Computed values

Task: estimate the r2SCAN+rVV10 result for a two-dimensional crystal of S$_4$SnZr [P2/m, #10] (3 layers).
Answer: cleavage energy 0.3 J/m2

Q: What does LAK give for AsMg$_3$Sb [Pmm2, #25]?
A: The calculated largest eigenvalue gap in the neighborhood of the Fermi level is 0.997 eV and the calculated energy separation between the highest filled and lowest empty states is 0.997 eV.

Task: estimate the HSE06@PBE result for a neutral vacant O site (3-fold site) in zabuyelite (CLi$_2$O$_3$) (36-atom cell).
Answer: calculated largest eigenvalue gap in the neighborhood of the Fermi level 5.027 eV and calculated energy separation between the highest filled and lowest empty states 5.027 eV
In the lab, undoped CLi2O3 (C2/c) shows an optical gap of 7.5 eV (roughly, between 7.1 and 7.6 eV by the onset's assumed shape, at 295 K, by reflection electron energy loss spectroscopy).

Task: estimate the GGA-PBEsol result for a neutral Si vacancy (next to 6 Co and 3 Ti) in TiCoSi [P31m] (27-atom cell).
Answer: mean radial displacement of the defect's first coordination shell (positive outward) -0.158 angstrom and largest host-atom relaxation distance 0.508 angstrom

Task: estimate the GGA-PBEsol result for a substitutional Hf impurity at the Ta site in A15 SnTa$_3$ (8.33% Hf) (remark: doubtful: the average over energy may be far from the value at the Fermi level itself, and can even change the other way).
Answer: electronic DOS in a window of about ±0.4 eV centered on the Fermi energy 0.983 states/eV per atom

Q: What does PBE+D3 give for a two-dimensional crystal of I$_8$Pb$_3$Sn [P2/m, #10] (1 layer)?
A: The valence band maximum below the vacuum level is 6.0 eV.

Task: estimate the LDA result for a neutral Ge-on-Si antisite defect (site 2 of 5) in ordered Si$_{2.5}$Ge$_{0.5}$N$_4$ [Pm, #6] (42-atom cell, from the pure elements) (remark: doubtful: it includes the strain energy of another functional's geometry).
Answer: E$_{form}$ 2.3 eV

Q: What does PET-MAD-S 1.6 (machine-learned potential) give for a SiVZr(100) slab [P4/nmm, #129] (3.7 Å film)?
A: The γ$_{surf}$ is 2.5 J/m2.

Task: estimate the GGA-PBEsol result for Mg3PAs [Cmme].
Answer: lattice constant a 8.465 angstrom, b lattice parameter 8.709 angstrom, c-axis lattice parameter 6.071 angstrom, ρ 2.654 g/cc, avg. NN distance r$_{NN}$ 2.605 angstrom and avg. distance from As to its 6 NNs 2.665 angstrom

Task: estimate the PBE+D3(BJ) result for a two-dimensional crystal of Sb$_2$Se$_2$Te [R3m, #160] (3 layers).
Answer: cleavage energy 0.5 J/m2

Q: What does PW91 give for an As$_2$CaCoFe(100) slab [I$\bar{4}$m2, #119] (7.8 Å film) (remark: doubtful)?
A: The electronic DOS in a window of about ±0.2 eV centered on the Fermi energy is 0.910 states/eV per atom.

Task: estimate the rev-vdW-DF2 result for a sheet of Zr2WTiSe8 [C2/m] (2 layers) (remark: doubtful).
Answer: electronic DOS in a window of about ±0.2 eV centered on the Fermi energy 0.471 states/eV per atom